Computed values

orthorhombic Rb3Tl4Br7 in Cmmm, No. 65; HSE06 hybrid DFT; calculated bandgap energy 3.4 eV
orthorhombic Fe3As in Cmcm, No. 63; r2SCAN meta-GGA; ρ 7.74 g/cm³; energy relative to competing phases 25 meV atom⁻¹; E_coh per atom 4.25 eV/atom; N(EF) 0.45 per eV per atom
rhombohedral ZnSi2Te in R3m, No. 160; r2SCAN+rVV10; shear modulus μ 42 GPa; Young's modulus (Y) 106 GPa
Mg2MnF6 in P42/mnm; r2SCAN+U; ρ 3.46 g/cm³; energy relative to competing phases 7 meV atom⁻¹
tetragonal MgC2 (magnesium acetylide) in P42/mnm, No. 136; r2SCAN meta-GGA; cell volume per atom 13 Å3/atom
tetragonal ScHfN2 in I41/amd, No. 141; r2SCAN meta-GGA; formation energy per atom -2.1 eV/atom
rhombohedral antimony(01-12); r2SCAN+rVV10; specific surface energy 0.4 J/m²
β-chromium phosphate, temperature: 300, grain: 20; Boltzmann equation in r2SCAN+U (remark: without scattering by spins); directionally averaged κL at 300 K (BTE, r2SCAN+U) 33.42 W/(m K); κ_lat along the lowest-conductivity axis (T = 300 K, BTE, r²SCAN+U) 29.50 W/(m K); lattice thermal conductivity anisotropy κ_max/κ_min at 300 K (r2SCAN+U, BTE) 1.38; average lattice thermal conductivity at 300 K for a grain size of 20 nm (r2SCAN+U) 9.2 W/(m K)
Mg2Mo3O8 in P63mc; Boltzmann equation in r2SCAN+U; fraction of the lattice thermal conductivity from wave-like tunneling at 300 K in r2SCAN with a Hubbard U correction 2 %; lattice thermal conductivity anisotropy κ_max/κ_min at 300 K (r2SCAN+U, BTE) 1.87; κ_lat along the lowest-conductivity axis (T = 300 K, BTE, r²SCAN+U) 12.07 W/(m K); mean relative phonon linewidth at 300 K (r2SCAN+U) 0.8 %; directionally averaged κL at 300 K (BTE, r2SCAN+U) 19.11 W/(m K)
Ba2Te7O16 in P2; HSE06 hybrid DFT; calculated minimum vertical gap between the valence and conduction bands 2.80 eV; ρ 4.64 g/cm³
monoclinic La8Mg2P3S6 in P2/m, No. 10; r2SCAN+rVV10; formation energy per atom -2.1 eV/atom
orthorhombic YScTe6 in Pmmn, No. 59; r2SCAN+rVV10, for the best-conducting or the mean polarisation; lowest plasmon excitation energy (polarization-averaged or polarized along the best-conducting direction) 16.63 eV
monoclinic Hf3Ti2NbN6 in C2/m, No. 12; r2SCAN meta-GGA; ρ 10.35 g/cm³; energy relative to competing phases 56 meV atom⁻¹; E_coh per atom 7.07 eV/atom; N(EF) 0.38 per eV per atom
carbon dioxide-I; BSE on r2SCAN; carbon K-edge XANES linear dichroic signal 0.00 Mb; BSE core-exciton binding energy of the first C K-edge peak 7.7 eV
orthorhombic CdZnGa3As3S2 in Pmn21, No. 31; HSE06 with spin-orbit coupling; conduction-band density of states mass md* on the n-type side 0.13 m_0; calculated Eg^dir − Eg 0.00 eV
orthorhombic SiBO2N in Ima2, No. 46; r2SCAN meta-GGA; formation energy per atom -2.3 eV/atom
PbRh2TiO6 in C2/m; r2SCAN meta-GGA; compression modulus 102 GPa
Al2GeO5 in C2/c; HSE06 hybrid DFT; total magnetic moment per atom 0.0 μ_B/atom
tetragonal CuIn5Te8 in I-4m2, No. 119, temperature: 600, bands: hse06, carriers: holes, doping: 19; r2SCAN's bands fitted to HSE06's (with spin-orbit coupling); SOC-included HSE06 gap of the input bands 0.76 eV
orthorhombic Be2VN3 in Cmc21, No. 36; r2SCAN meta-GGA; compression modulus 196 GPa
trigonal Hf3TeS5 in P31m, No. 157; a fit to the RPA's screening (on r2SCAN's bands); screening parameter μ 1.26 Å⁻¹
cubic CaIn2O4 (calcium indate) in Fd-3m, No. 227; r2SCANh; formation energy per atom -2.2 eV/atom
monoclinic Gd2W2O9 in P21/c, No. 14; r2SCAN meta-GGA; cell volume per atom 12 Å3/atom
monoclinic YAsO3 in P21/c, No. 14; r2SCAN+rVV10; compression modulus 44 GPa
trigonal YTiOsO6 in P312, No. 149; HSE06, of the electrons alone, at long wavelengths; optical refractive index 2.222; double refraction 0.335
monoclinic KSbS2 in C2/c, No. 15; r2SCAN+rVV10; calculated bandgap energy 1.4 eV
MnAlSi in P4/nmm; DFT (PBEsol); e-ph-limited resistivity at 300 K, minimised over current direction 31.28 micro-ohm cm; average phonon-limited current spin polarization 84 %; abs(mean current spin polarization), e–ph scattering only 84 %; highest spin polarisation of the phonon-limited conductivity along any direction 94 %
AlMoO3 in P63/mmc; r2SCAN+U; calculated minimum vertical gap between the valence and conduction bands 3.89 eV; calculated energy gap including spin-orbit interaction 3.71 eV
trigonal La6Al14Sn20Sb19 in P-3m1, No. 164; r2SCAN meta-GGA; shear modulus μ 27 GPa; Young's modulus (Y) 70 GPa
orthorhombic Ag3SnGe3SiP6(0 0 1) in I222, No. 23; r2SCAN+rVV10; specific surface energy 1.1 J/m²
orthorhombic HfTi2O6 in Pbcn, No. 60; r2SCAN meta-GGA; shear modulus μ 79 GPa; Young's modulus (Y) 205 GPa
alpha-germanium selenide; HSE06 hybrid DFT; calculated minimum vertical gap between the valence and conduction bands 1.36 eV [experiment: smallest direct gap 1.21 eV (orthorhombic layered, 300 K, photoreflectance)]